First-principles data

| crystal | symmetry | expt. | theory | c33 [GPa] | c44 [GPa] | c66 [GPa] |
|---|---|---|---|---|---|---|
| cubic NbFeSb | F-43m, #216 | - | B3LYP | 323 | 63.0 | 63.0 |
| hexagonal close-packed Os | - | C33 819.9 GPa (single crystal, 300 K), C44 259.2 GPa (single crystal, 300 K), C66 268 GPa (single crystal) | BEEF-vdW | 803 | 250 | 252 |
| orthorhombic Rb2CuCl4 | Cmce, #64 | - | vdW-DF-cx | 27.2 | 14.2 | 4.4 |
| rutile SnO2 | P42/mnm, #136 | C33 449.6 GPa (cassiterite (rutile structure), 298 K), C44 103.7 GPa (single crystal), C66 207 GPa (single crystal, ultrasonic pulse superposition) | r2SCAN0 | 490 | 110 | 223 |